Calculated properties

We ran r2SCAN on BaRu(AsO4)2 (P-3) and found that its hole effective mass in the ab plane is 5.8 m0 and its hole eff. mass (c direction) is 36 m0.

When Cu3CoF8 (P1) is calculated with r2SCAN+U, the m*h (∥ [101]) is 31 m0.

When SrZnAs2O7 (P21/c) is calculated with r2SCAN, the hole effective mass at 3° from [10−1] is 11 m0, the b-axis hole effective mass is 12 m0 and the hole effective mass at 21° from the normal to the bc plane is 25 m0.

We ran r2SCAN on BaCrO4 (I41/a) and found that its hole effective mass in the ab plane is 3.1 m0 and its hole eff. mass (c direction) is 4.2 m0.

We ran r2SCAN on LaBi2O4F (P4/mmm) and found that its hole effective mass in the ab plane is 2.2 m0 and its hole eff. mass (c direction) is 0.90 m0.

We ran r2SCAN+U on LiMnScCl6 (P-31c) and found that its hole effective mass in the ab plane is 5.6 m0 and its hole eff. mass (c direction) is 11 m0.

When Sr2CdBiAs (Cmc21) is calculated with r2SCAN+rVV10, the hole effective mass along a is 0.10 m0, the b-axis hole effective mass is 0.44 m0 and the hole eff. mass (c direction) is 0.75 m0.

When AgMgRhCl6 (P-31c) is calculated with r2SCAN, the hole effective mass in the ab plane is 3.9 m0 and the hole eff. mass (c direction) is 2.1 m0.

Experimentally, Mg3Sb2 (P-3m1) has a hole mass of 0.9 m_e (single crystal, in the basal plane, 20 K, ARPES band curvature along Gamma-K) and a hole mass of 0.16 m_e (single crystal, along c, 20 K, ARPES band curvature along Gamma-A). We ran r2SCAN+rVV10 on Mg3Sb2 (R-3c) and found that its hole effective mass in the ab plane is 1.5 m0 and its hole eff. mass (c direction) is 0.14 m0.

When Cr2GeVS6 (R3) is calculated with r2SCAN, the hole effective mass in the ab plane is 6.4 m0 and the hole eff. mass (c direction) is 4.4 m0.

We ran r2SCAN on NaSc(SeO3)2 (Pnma) and found that its hole effective mass along a is 1.1 m0, its hole eff. mass (c direction) is 2.1 m0 and its b-axis hole effective mass is 7.5 m0.

When YbNiO3 perovskite (P21/c) is calculated with r2SCAN+U, the hole effective mass at 16 degrees from the direction perpendicular to the ab plane is 0.65 m0, the b-axis hole effective mass is 1.2 m0 and the hole effective mass at 16° from the a axis is 1.7 m0.

We ran r2SCAN+rVV10 on K2Ba2O3 (C2/m) and found that its b-axis hole effective mass is 1.7 m0 and its hole effective mass along a is 2.7 m0.

When YSiBO5 (P31) is calculated with r2SCAN, the hole effective mass in the ab plane is 34 m0 and the hole eff. mass (c direction) is 0.97 m0.

When C16H20CoN14 (P-1) is calculated with r2SCAN+rVV10, the hole effective mass at 8° from [101] is 11 m0 and the hole effective mass at 15° from [11−1] is 48 m0.

We ran r2SCAN+rVV10 on K2TbDySe4 (P2/m) and found that its b-axis hole effective mass is 0.50 m0, its hole effective mass along a is 0.50 m0 and its out-of-plane hole effective mass (⊥ ab) is 2.9 m0.

We ran r2SCAN on RbUO3F (P21/m) and found that its b-axis hole effective mass is 4.6 m0 and its hole effective mass along a is 5.7 m0.

When Ca4ReN5 (I4) is calculated with r2SCAN, the hole effective mass in the ab plane is 5.0 m0 and the hole eff. mass (c direction) is 3.7 m0.

When NaAuUS3 (Cmcm) is calculated with r2SCAN, the hole eff. mass (c direction) is 18 m0 and the hole effective mass along a is 22 m0.

We ran r2SCAN+rVV10 on CuSeCl (Cmce) and found that its hole effective mass along a is 0.34 m0, its hole eff. mass (c direction) is 0.34 m0 and its b-axis hole effective mass is 4.8 m0.

We ran r2SCAN+rVV10 on CaY2Se4 (P2/m) and found that its hole effective mass at 14° from [101] is 0.65 m0, its hole effective mass at 13° from [10−1] is 1.1 m0 and its b-axis hole effective mass is 1.8 m0.

We ran r2SCAN on Rb2B4O5(OH)4·H2O (P-1) and found that its hole effective mass at 7° from [011] is 20 m0, its hole effective mass at 9° from [11−1] is 38 m0 and its hole effective mass at 21° from [1−11] is 50 m0.

When Rb2MnTiS4 (Fddd) is calculated with r2SCAN+rVV10, the hole effective mass along a is 1.1 m0, the b-axis hole effective mass is 22 m0 and the hole eff. mass (c direction) is 28 m0.

We ran r2SCAN+U on SrCaNi(PO4)2 (P-1) and found that its hole effective mass at 2° from [110] is 4.8 m0 and its hole effective mass at 3 degrees from the direction perpendicular to the ab plane is 30 m0.